Simulation summary

* TaCuAl10 (R-3), +2% uniaxial strain along [0001]: rSCAN mean atomic volume 15.8 Å³/atom
* FeB2N3 (#155), -1.6% isotropic strain within the (0001) plane: rev-vdW-DF2 mean atomic volume 8.8 Å³/atom
* Nb4C3N (#25): GGA-PBE mean atomic volume 11.4 Å³/atom
* cubic Ag2O (Pn-3m), -0.8% biaxial strain in the (001) plane: GGA-PBEsol mean atomic volume 17.4 Å³/atom [expt.: unstrained Ag2O (Pn-3m): volume 17.98 Å³/atom (diffraction)]
* ordered MgS0.5Se0.5 (#166): revTPSS mean atomic volume 19.1 Å³/atom
* ordered Ge0.5Si0.5O2 (#8), 25% unlike-species pairs, Cm ordering: MACE-MPA-0 (machine-learned potential) mean atomic volume 19.0 Å³/atom
* AgCu2Al (#156), P = 5 GPa: SevenNet-l3i5 (machine-learned potential) mean atomic volume 13.5 Å³/atom
* SiO2 (#5): MACE-MPA-0 (machine-learned potential) mean atomic volume 17.5 Å³/atom [expt.: SiO2 (P3221): volume 12.54 Å³/atom (diffraction)]
* Ta4GeC3 (#215): PET-MAD-S 1.6 (machine-learned potential) mean atomic volume 16.3 Å³/atom
* RhAl3 (Pm-3m), +2% uniaxial strain along [111]: rev-vdW-DF2 mean atomic volume 14.6 Å³/atom
* FeCoF4 (#65): GGA-PBE mean atomic volume 12.2 Å³/atom
* Ta2VN3 (P-6), -0.75% biaxial strain in the (0001) plane: DFT-LDA mean atomic volume 10.2 Å³/atom
* ordered Sn0.5Si0.5C (#115), +1.5% isotropic strain within the (110) plane: MACE-MPA-0 (machine-learned potential) mean atomic volume 13.5 Å³/atom
* ZnBi2SnO6 (#146): MACE-MPA-0 (machine-learned potential) mean atomic volume 14.0 Å³/atom
* VMnZn6 (P4/mmm), -1.6% biaxial strain in the (001) plane: DFT-LDA mean atomic volume 12.3 Å³/atom
* ordered Fe2As0.5P0.5 (#99): SevenNet-0 (machine-learned potential) mean atomic volume 12.0 Å³/atom